CaY2BeO5 in Pna21 by HSE06 → calculated bandgap 5.76 eV
Cs3ErS3 in C2/m by r2SCAN+rVV10 → enthalpy of formation -1.74 eV atom⁻¹
ZnBe2Te3 in Cc by Meep, on r2SCAN+rVV10 with the gap of HSE06 → WGP extinction ratio at 365 nm 0.8 dB, transmission of the wire grid at 365 nm 96 %
CaCd4Te5 in I-4m2 by r2SCAN+rVV10 → largest principal value of the r2SCAN BTE lattice thermal conductivity tensor at 300 K 1.96 W m-1 K-1
TiNb3Al2C2 in P3m1 by r2SCAN → magnetic moment per atom 0.00 Bohr magnetons per atom
Sr2NiUO6 in P21/c by HSE06 (remark: without scattering by spins) → HSE06 lattice thermal conductivity in the a direction at 300 K from the phonon BTE 3.15 W m-1 K-1, b-axis lattice thermal conductivity at 300 K (HSE06, phonon BTE) 2.89 W m-1 K-1, c-axis κl at T = 300 K obtained by solving the BTE at the HSE06 level 3.03 W m-1 K-1, directionally averaged lattice thermal conductivity κL of the isotopically pure crystal at 300 K from the HSE06 phonon BTE 3.05 W m-1 K-1, HSE06 BTE lattice thermal conductivity κL in the best-conducting direction at 300 K 3.23 W m-1 K-1
Nd4GaTe3 in P2/c by r2SCAN+rVV10 → enthalpy of formation -1.50 eV atom⁻¹
Ti3C2As in P63/mmc by r2SCAN → relative width of the superconducting gap distribution on the Fermi surface in r2SCAN, with any spin-orbit coupling correction 33 %, defect-free London length λL calculated with r2SCAN, including the spin-orbit correction if any 71 nm, coherence length ξ of the defect-free superconductor from r2SCAN, with any correction for spin-orbit interaction 17 nm, λ⟨ω²⟩ (r2SCAN, with any SOC correction) 1328 meV², logarithmically averaged phonon energy ħω_log 28.2 meV
Cd3Mn2Te5 in I-4m2 by r2SCAN → largest atomic magnetic moment 4.37 μ_B, net magnetization 0.00 T, energy of the lowest non-ferromagnetic order relative to the ferromagnetic state -51 meV per magnetic atom
Pb2Sb2Te4S in P-3m1 by HSE06+D3 → calculated bandgap 0.41 eV
Mo3B in Cmcm by r2SCAN, from the Fermi surface → mean plasma energy ħω_p 4.32 eV
ordered AgIn0.5Ga0.5S2 in I-4 by r2SCAN → volumetric mass density 4.76 g cm⁻³, formation energy ΔEcp relative to the most competing phases 0 meV per atom, E_coh 3.45 eV atom⁻¹
NaMnSi2O6 in C2/c by Boltzmann equation in r2SCAN+U → coherence fraction κC/κL at 300 K (r2SCAN+U, BTE) 7.21 %, mean fractional linewidth ⟨Γ/ω⟩ at T = 300 K from the r2SCAN+U phonon Boltzmann equation 1.51 %
CuGa2AsSe2 in I-4m2 by HSE06 → calculated minimum direct band gap 0.87 eV, volumetric mass density 5.38 g cm⁻³, formation energy ΔEcp relative to the most competing phases 14 meV per atom
FeVMoO7 in P-1 by r2SCAN+U+rVV10 → largest atomic magnetic moment 3.99 μ_B, net magnetization 0.00 T, energy of the lowest non-ferromagnetic order relative to the ferromagnetic state -6 meV per magnetic atom; vs measured: ordered moment = 4 μB (for Fe, at 4 K, by neutron diffraction)
SrCaSi in Pnma by G₀W₀@r2SCAN (with r2SCAN's spin-orbit coupling added) → calculated minimum direct band gap (G0W0+SOC) 1.02 eV, calculated direct QP gap minus fundamental QP gap (G_0W_0, SOC included) 0.02 eV
GeBr2F2 in C2/c by r2SCAN+rVV10 → volumetric mass density 3.74 g cm⁻³, formation energy ΔEcp relative to the most competing phases 19 meV per atom, E_coh 3.36 eV atom⁻¹
Zr4BN3 in Pm-3m by r2SCAN → ρph(300 K) along the best-conducting direction (r2SCAN, SOC-corrected where applicable) 23.18 μΩ-cm
KNaSe in Pnma, (101) face by r2SCAN+rVV10 → surface energy 0.44 J/m^2
Sc4Zn in C2/m, (111) face by PBEsol → work function Φ 3.56 eV
cesium metazirconate in Cmcm by PBE0 → calculated minimum direct band gap 6.17 eV, volumetric mass density 5.14 g cm⁻³, formation energy ΔEcp relative to the most competing phases -58 meV per atom; vs measured: density = 5.2 g/cm³ (orthorhombic, theoretical (X-ray) density)
GaRuO4 in Cmmm by Meep, on r2SCAN → WGP extinction ratio at 248 nm 25.4 dB, transmission of the wire grid at 248 nm 49 %
niobyl arsenate in C2/c, (010) face by r2SCAN+rVV10 → surface energy 0.97 J/m^2
CoPt2 in I41/amd by r2SCAN → net magnetization 0.77 T, absolute spin polarisation at the Fermi level 40 %, energy of the lowest non-ferromagnetic order relative to the ferromagnetic state 22 meV per magnetic atom